DFT results

We ran PBE+U on MnSrNaF₆ in C2/c and found that its E_f is -3.3 eV per atom.
When TiSiN in I4̄m2 is calculated with rSCAN (remark: doubtful: it includes the strain energy of another functional's geometry), the E_f is -0.6 eV per atom.
When MoZrCN in P3m1 is calculated with SevenNet-l3i5 (machine-learned potential), the E_f is -0.4 eV per atom.
We ran DFT-PBEsol on TaScC₂ in Imma and found that its E_f is -0.7 eV per atom.
We ran DFT-PBE on ZnHg₂Se₂Te in Immm (remark: doubtful: it includes the strain energy of another functional's geometry) and found that its E_f is -0.1 eV per atom.
We ran DFT-PBEsol on Ti₂SiGe in Pmmm and found that its E_f is -0.6 eV per atom.
We ran MACE-MPA-0 (machine-learned potential) on Zn₃Sb₂O₈ in C2/c and found that its E_f is -1.4 eV per atom.
We ran PET-MAD-S 1.6 (machine-learned potential) on LuS in F4̄3m and found that its E_f is -1.6 eV per atom. In the lab, LuS (Fm-3m) shows a formation enthalpy of -416.6 kJ/mol (powder, 298 K, Knudsen effusion mass spectrometry with Gibbs-Duhem integration).
When ZrTiO4 in Pnc2 is calculated with MACE-MPA-0+D3(BJ) (machine-learned potential), the E_f is -3.4 eV per atom. When ZrTiO4 (Pbcn) is measured, the formation enthalpy is -2024.1 kJ/mol (298 K).
We ran DFT-PBE on Fe₁₅Mn₈Ho₆ in Fm3̄m and found that its E_f is 0.0 eV per atom.
We ran SCAN on Mg4PbSiO8 in F-43m and found that its E_f is -2.6 eV per atom.
When monoclinic HfO₂ in P2₁/c is calculated with MACE-MPA-0 (machine-learned potential), the E_f is -3.7 eV per atom. Measurements on HfO2 (P21/c) find a formation enthalpy of -1113 kJ/mol (monoclinic, 298 K).
We ran DFT-r2SCAN on NbTiCrN₃ in P3m1 (remark: doubtful: it includes the strain energy of another functional's geometry) and found that its E_f is -1.1 eV per atom.
We ran MACE-MPA-0 (machine-learned potential) on ZrRuCo5Ge6 in Cmm2 and found that its E_f is -0.3 eV per atom.
We ran PET-OMat-S (machine-learned potential) on HgInNaK in P4/nmm and found that its E_f is -0.1 eV per atom.
When Sc₃Y₂N₅ in R3̄m is calculated with DFT-PBE (remark: doubtful: it includes the strain energy of another functional's geometry), the E_f is -2.0 eV per atom.
When Co₂Fe₃Ti in Cmmm is calculated with DFT-PBE (remark: doubtful), the E_f is -0.1 eV per atom.
We ran DFT-PBEsol on AlGaIn₃Sb₅ in Cm (remark: doubtful: it includes the strain energy of another functional's geometry) and found that its E_f is -0.1 eV per atom.
We ran DFT-PBE on Al₂Ga₂Sr in Imm2 and found that its E_f is -0.3 eV per atom.
We ran DFT-PBE on CrPdO₂ in C2/m and found that its E_f is -1.4 eV per atom.
We ran DFT-PBEsol on C11b Ni₂Ta (remark: doubtful: it includes the strain energy of another functional's geometry) and found that its E_f is -0.3 eV per atom.
We ran MACE-MPA-0 (machine-learned potential) on HfSnSe₄ in Cmmm and found that its E_f is -0.7 eV per atom.
When ZnMn₃SSe₃ in Pm is calculated with PET-OMat-S (machine-learned potential), the E_f is -0.5 eV per atom.
When Nb2CN in P3m1 is calculated with PW91 (remark: doubtful: it includes the strain energy of another functional's geometry), the E_f is -1.0 eV per atom.